Calculated properties

In the lab, CrCl2 (Pnnm) shows a = 6.621, b = 5.957, c = 3.48 Å (diffraction, on the paper's own axes). Calculations on chromous chloride (Pnnm, No. 58) with DFT (PBEsol) yield a cell parameter a of 5.943 Å, a unit cell dimension b of 6.468 Å and a unit-cell parameter c of 3.361 Å.
As measured, YAlO3 (P63/mmc) has a = 3.678, c = 10.52 Å (hexagonal). Calculations on YAH (yttrium orthoaluminate) with hybrid DFT (HSE06) yield a cell parameter a of 3.452 Å and a unit-cell parameter c of 11.334 Å.
When HoB2 (P6/mmm) is measured, a = 3.279, c = 3.811 Å (AlB2 type, X-ray powder diffraction). Calculations on holmium diboride (P6/mmm, No. 191) with rVV10 yield a cell parameter a of 3.287 Å and a unit-cell parameter c of 3.863 Å.
In the lab, TiOs (Pm-3m) shows a = 3.077 Å (B2). With HSEsol, we obtain for B2 TiOs (Pm-3m) a cell parameter a of 3.052 Å.
In experiments on NiHoSb (F-43m), a = 6.29 Å (diffraction). With PBE0, we obtain for NiHoSb (F-43m, No. 216) a cell parameter a of 6.282 Å.
Measurements on MgS (F-43m) find a = 5.62 Å (zincblende). With r2SCAN+rVV10, we obtain for MgS (F-43m) a cell parameter a of 5.647 Å.
In the lab, CoLuC2 (Amm2) shows a = 3.421, b = 4.488, c = 5.989 Å (295 K, powder X-ray diffraction, on the paper's own axes). With vdW-DF2, we obtain for CoLuC2 (Amm2, No. 38) a cell parameter a of 3.535 Å, a unit cell dimension b of 4.529 Å and a unit-cell parameter c of 6.121 Å.
In experiments on BeBr2 (Ibam), a = 5.569, b = 10.405, c = 5.543 Å (diffraction, on the paper's own axes). With r2SCANh, we obtain for beryllium bromide (Ibam, No. 72) a cell parameter a of 5.801 Å, a unit cell dimension b of 10.813 Å and a unit-cell parameter c of 5.554 Å.
In the lab, Na3AlF6 (P21/c) shows a = 5.414 Å (monoclinic alpha phase, 295 K, P21/n setting, diffraction, on the paper's own axes). With BLYP, we obtain for cryolite (trisodium hexafluoroaluminate) a cell parameter a of 5.502 Å, a unit cell dimension b of 5.703 Å, a unit-cell parameter c of 9.652 Å and a beta of 124.56 °.
Experimentally, YPt3 (Pm-3m) has a = 4.075 Å (ordered Cu3Au type). Calculations on L12 YPt3 (Pm-3m) with DFT (PBEsol) yield a cell parameter a of 4.063 Å.
With HSEsol, we obtain for titanic chloride (P21/c, No. 14) a cell parameter a of 10.170 Å, a unit cell dimension b of 6.803 Å, a unit-cell parameter c of 10.196 Å and a beta of 102.21 °.
In the lab, MoBr3 (Pmmn) shows a = 6.06, b = 11.423, c = 6.595 Å (diffraction, on the paper's own axes). With PBE+D3, we obtain for MoBr3 (Pmmn) a cell parameter a of 6.032 Å, a unit cell dimension b of 11.389 Å and a unit-cell parameter c of 6.586 Å.
Experimentally, CdP4 (P21/c) has a = 5.27, b = 5.19, c = 7.66 Å (X-ray diffraction, on the paper's own axes). Calculations on cadmium tetraphosphide (P21/c, No. 14) with PBE0 yield a cell parameter a of 5.290 Å, a unit cell dimension b of 5.166 Å, a unit-cell parameter c of 7.640 Å and a beta of 99.01 °.
In the lab, Cu3Pd (Pm-3m) shows a = 3.65 Å (L1_2). Calculations on L12 Cu3Pd (Pm-3m, No. 221) with revPBE+D3 yield a cell parameter a of 3.628 Å.
Measurements on RhY (Pm-3m) find a = 3.41 Å (CsCl type, 298 K). Calculations on CsCl-type RhY with DFT (PBEsol) yield a cell parameter a of 3.384 Å.
Measurements on GeS2 (Fdd2) find a = 11.66, b = 22.34, c = 6.86 Å (diffraction, on the paper's own axes). Calculations on low-temperature germanium(IV) sulfide (Fdd2, No. 43) with r2SCANh yield a cell parameter a of 11.197 Å, a unit cell dimension b of 22.659 Å and a unit-cell parameter c of 7.876 Å.
In the lab, Rb2S (Fm-3m) shows a = 7.65 Å. With r2SCAN+rVV10, we obtain for antifluorite rubidium sulphide (Fm-3m, No. 225) a cell parameter a of 7.707 Å.
With r2SCAN-L, we obtain for CaAlSiN3 (Cc) a cell parameter a of 9.839 Å, a unit cell dimension b of 5.642 Å, a unit-cell parameter c of 5.035 Å and a beta of 90.13 °.
As measured, WCl6 (R-3) has a = 6.088, c = 16.68 Å (α). Calculations on alpha-tungsten hexachloride with revTPSS (remark: it relaxed far from the starting structure) yield a cell parameter a of 7.391 Å and a unit-cell parameter c of 19.589 Å.
Experimentally, ThSi2 (P6/mmm) has a = 4.136, c = 4.126 Å (AlB2 type, low-temperature form). Calculations on ThSi2 (P6/mmm) with B3LYP yield a cell parameter a of 4.164 Å and a unit-cell parameter c of 4.221 Å.
Experiment gives Sb2O5 (C2/c) a = 12.65, b = 4.78, c = 5.42 Å (powder, X-ray diffraction, on the paper's own axes). Calculations on diantimony pentoxide (C2/c, No. 15) with BEEF-vdW yield a cell parameter a of 12.927 Å, a unit cell dimension b of 4.920 Å, a unit-cell parameter c of 5.533 Å and a beta of 103.46 °.
As measured, TiBr2 (P-3m1) has a = 3.629, c = 6.492 Å (CdI2 type). Calculations on titanium dibromide (P-3m1, No. 164) with r2SCANh yield a cell parameter a of 3.876 Å and a unit-cell parameter c of 6.507 Å.
In experiments on Tb (P63/mmc), a = 3.6, c = 5.69 Å (hexagonal). With BEEF-vdW, we obtain for hcp terbium metal a cell parameter a of 3.627 Å and a unit-cell parameter c of 5.674 Å.
Experiment gives Pt (Fm-3m) a = 3.923 Å (face-centered cubic). Calculations on fcc platinum with revPBE yield a cell parameter a of 3.986 Å.